When O6Pb2SbSc [P4/mmm] is calculated with r²SCAN+rVV10, the frequency of the lowest Γ-point optical mode (negative values denote imaginary frequencies) is -131.4 cm^-1.
We ran PBE+D3(BJ) on In6TeSe2S3 [Cm] (-1.2% uniaxial strain along [100]) and found that its hole eff. mass (directional harmonic avg.) is 0.174 mₑ, its elastic strain energy is 0.706 meV/atom and its axial stress under uniaxial loading (tensile positive) is -0.655 GPa.
Measurements on SrSe (Fm-3m) find a volume of 30.23 Å³/atom (diffraction). When rock-salt SrSe [Fm-3m] is calculated with r2SCAN, the cell volume per atom is 30.9 A^3/atom.
We ran PBE on Al2C3Hf5 [R-3m] (remark: doubtful) and found that its electronic density of states near the Fermi level (within about 0.2 eV) is 0.244 states/eV per atom.
We ran MACE-MPA-0 (machine-learned potential) on GeNiPdSi [Pm] (remark: without LO-TO splitting) and found that its top zone-centre optical mode is 339 cm^-1.
We ran PBEsol on CrMoN4W2 [P-3m1] (remark: doubtful) and found that its a-axis length is 2.819 Å, its length of lattice vector c is 11.03 Å, its crystallographic density Dx is 12.51 g cm⁻³, its mean nearest-neighbour (NN) spacing is 2.118 Å, its shortest center-to-vertex distance in the Cr coordination polyhedron is 2.080 Å and its longest Cr bond length in the first coordination shell is 2.080 Å.
When alpha-CsPbI3 [Pm-3m] is calculated with SCAN, the theoretical smallest direct gap is 1.550 eV.
We ran PBEsol on a two-dimensional (2D) nanosheet of ClZr (-0.8% in-plane biaxial strain) and found that its electronic density of states near the Fermi level (within about 0.2 eV) is 0.274 states/eV per atom, its elastic strain energy is 1.328 meV/atom and its mean normal membrane stress (tension positive) is -1.134 N/m.
Experimentally, unstrained O3SrTi (Pm-3m) has a volume of 11.91 Å³/atom (diffraction). We ran PET-MAD-S 1.6 (machine-learned potential) on O3SrTi [Amm2] ([100] axis strained uniaxially by +0.8%) and found that its cell volume per atom is 12.0 A^3/atom.
We ran PBE on GeHfO6Sr2 [Fm-3m] and found that its electron effective mass m* is 0.37 mₑ.
We ran PBE+D3(BJ) on MoSe4Te4W3 [Pmm2] ([001] axis strained uniaxially by -1%) and found that its elastic strain energy is 1.141 meV/atom and its axial stress under uniaxial loading (tensile positive) is -1.559 GPa.
When ideal beta-cristobalite GeO2 [Fd-3m] is calculated with LDA (remark: doubtful), the mean nearest-neighbour (NN) spacing is 1.722 Å, the a-axis length is 7.953 Å and the mean distance between the germanium site and the 4 closest atoms is 1.722 Å.
We ran PBEsol on As2CdSi [R3m] (biaxial ε∥ = -2.4%, (0001) plane) and found that its cell volume per atom is 23.7 A^3/atom.
When Au2SnTe4Zn [I-42m] ([110]–[001] shear strain: +2.25%) is calculated with PBEsol, the density of states at the Fermi level is 0.206 states/eV per atom, the elastic strain energy is 1.061 meV/atom and the shear stress τ is 0.499 GPa.
When MnO4V [Cmmm] is calculated with LAK, the net magnetization is 0.67 Bohr magnetons per atom.
When HgMg3S3Se [P3m1] is calculated with PBE0@PBE, the theoretical smallest direct gap is 2.907 eV.
When Au2CuIn3 [P-3m1] is calculated with SevenNet-l3i5 (machine-learned potential) (remark: without LO-TO splitting), the top zone-centre optical mode is 190 cm^-1.
We ran Stillinger-Weber (force field) on CdS5Zn4 [I-4m2] and found that its frequency of the lowest Γ-point optical mode (negative values denote imaginary frequencies) is 55.98 cm^-1.
We ran HSE06@PBE on Ga3InS2Se2 [P3m1] (P = 6 GPa) and found that its theoretical smallest direct gap is 2.058 eV.
We ran PBE on tetragonal O3PbTi [P4mm] (biaxial ε∥ = +1.5%, (001) plane) (remark: doubtful: it relaxed to a cell whose proportions differ from the given one's by over 8%) and found that its electron effective mass m* is 1.01 mₑ.
When BGeLiO4 [I-4] ([110]–[001] shear strain: +4.5%) is calculated with PBE, the mean nearest-neighbour (NN) spacing is 1.597 Å, the shortest center-to-vertex distance in the B coordination polyhedron is 1.474 Å and the longest B bond length in the first coordination shell is 1.496 Å.
We ran PBEsol on Ge2NiPt [Pmn21] ([001] axis strained uniaxially by +2%) (remark: doubtful: it includes the strain energy of another functional's geometry) and found that its elastic strain energy is 6.253 meV/atom.
When a two-dimensional (2D) nanosheet of Bi2SnTe4 is calculated with LDA, the ionisation energy is 5.38 eV.
When Ag3Au3Sb2 [R3m] is calculated with PBEsol, the electronic density of states near the Fermi level (within about 0.2 eV) is 0.410 states/eV per atom.